Computed values

- MgAgCuIn [F-43m, cubic]: GGA-PBEsol (remark: without LO-TO splitting) maximum zone-center phonon frequency (no LO-TO splitting) 225 cm^-1
- Y2ZrP3 [I4/mmm, tetragonal]: GGA-PBEsol (remark: without LO-TO splitting) maximum zone-center phonon frequency (no LO-TO splitting) 337 cm^-1
- Ga2B6N5P3 [P3m1, trigonal]: M06 calculated energy band gap 2.13 eV
- Al5N2P2Sb [R3m], +1.5% uniaxial strain along [11-20]: GGA-PBEsol lowest optical phonon frequency at Γ (imaginary shown as negative) 41.93 cm^-1
- Y3Ru2Au [P4/mmm], +1.5% uniaxial strain along [100]: r²SCAN+rVV10 mean atomic volume 20.5 Å^3/atom
- RuO2 (ruthenium(IV) oxide) [P42/mnm, tetragonal], (110) in-plane biaxial strain of +3%, no out-of-plane cell relaxation: r²SCAN room-temperature resistivity 35.1 μΩ-cm; vs measured: unstrained RuO2 (rutile, P42/mnm): resistivity 35 μΩ cm (single crystal, 295 K)
- CaYCu2Ga4 [Amm2, orthorhombic]: r²SCAN λe-ph 0.271, average distance an electron travels between collisions at 300 K 10.90 nm
- Mg2AsN3 [Cmc21, orthorhombic]: PET-OMAD-S (machine-learned potential) (remark: without LO-TO splitting) maximum zone-center phonon frequency (no LO-TO splitting) 812 cm^-1